| Compound | Symmetry | System | measured | Theory | Atomic volume [Å³/atom] |
|---|---|---|---|---|---|
| magnesium orthogermanate | Fd$\bar{3}$m | under uniaxial strain of -1.5% in the [001] direction | unstrained Mg2GeO4 (Fd-3m): volume = 10.01 Å³/atom (diffraction) | BLYP | 10.5 |